formula & symmetry & case & method & remark & result & expt. \\
\hline
Ni$_2$In$_3$ & P$\bar{3}$m1 & +2% (0001) biaxial strain & DFT (PBEsol) & - & volume 17.8 Å³/atom & unstrained Ni2In3 (P-3m1): volume 17.65 Å³/atom (diffraction) \\
L12 Ni$_3$Au & - & - & DFT-LDA & - & total magnetic moment per atom 0.38 μB/atom & Ni0.75Au0.25 (alloy, Fm-3m): saturation moment per atom 0.32 μB (quenched solid solution, from saturation magnetisation extrapolated to 0 K) \\
ZnNi$_2$O$_4$ & Fd$\bar{3}$m & - & DFT (PBEsol) & - & density of states within about 0.4 eV of the Fermi energy 0.533 states/eV per atom; spin polarisation in the vicinity of the Fermi level 83.11 %; maximum local spin moment 0.769 Bohr magnetons & - \\
gamma-TiCu & P4/nmm & - & DFT-LDA & - & calculated band gap 0.00 eV & - \\
CuO & P4$_2$/mmc & fixed AgO cell & DFT (r2SCAN) & - & density of states within about 0.2 eV of the Fermi energy 0.624 states/eV per atom; Fermi-surface average of v$_F$ 2.720 10⁵ m/s; elastic stiffness c11 52.64 GPa; elastic stiffness c12 22.92 GPa; elastic stiffness c13 -8.73 GPa; elastic stiffness c33 141.1 GPa & - \\
ordered In$_{0.5}$Ga$_{0.5}$S & P$\bar{6}$m2 & - & PBE+D3(BJ) & - & unit-cell parameter a 3.730 Å; lattice parameter c 15.86 Å; crystal density 4.322 g/cm^3; average nearest-neighbor distance ⟨d$_{NN}$⟩ 2.442 Å & - \\
Ba$_2$InTaO$_6$ & P4/mmm & -0.5% (110) biaxial strain & HSE06@PBE & - & calculated lowest direct band-gap energy E$_{dir}$ 3.829 eV & - \\
TaNbWC3 & P3m1 & - & DFT (r2SCAN) & - & unit-cell parameter a 3.139 Å; lattice parameter c 7.679 Å; crystal density 12.51 g/cm^3; average nearest-neighbor distance ⟨d$_{NN}$⟩ 2.207 Å; shortest W nearest-neighbour distance 2.184 Å; longest W bond length in the first coordination shell 2.204 Å & - \\
TbCo2Ni3 & Cmmm & - & DFT (PBEsol) & - & total magnetic moment per atom 1.61 μB/atom & - \\
W3ReS8 (tungsten rhenium sulfide) & P-6m2 & under an applied pressure of 4.5 GPa & optB88-vdW & - & density of states within about 0.4 eV of the Fermi energy 0.253 states/eV per atom & - \\
MnPtCoNi5 & Pmmm & - & DFT (PBEsol) & - & volume 11.3 Å³/atom & - \\
ordered Al$_{0.5}$In$_{0.5}$GaO$_3$ & R3 & - & DFT (r2SCAN) & doubtful: it includes the strain energy of another functional's geometry & ΔE$_f$ -2.27 eV/atom & - \\
W$_2$TeO$_9$ & P4/mmm & -1% (001) biaxial strain & DFT (PBEsol) & - & total energy per atom referenced to zero strain 5.919 meV atom⁻¹; average of the two in-plane principal stresses (tension taken as positive) -6.741 GPa & - \\
ordered CdSe$_{0.5}$Te$_{0.5}$ & R3m & +2% (0001) biaxial strain & bond-order (force field) & - & minimum optical phonon frequency ω$_{min}$ at the Γ point (imaginary modes negative) 56.79 cm-1 & - \\
ordered Ge$_{0.2}$Si$_{0.8}$C & I$\bar{4}$ & - & DFT (PBEsol) & - & direction-averaged hole mass m$_h$ (harmonic mean) 0.467 m0 & - \\
Te$_3$MoO$_{12}$ & R$\bar{3}$ & +0.5% (0001) biaxial strain & DFT (PBE) & - & calculated band gap 1.60 eV & - \\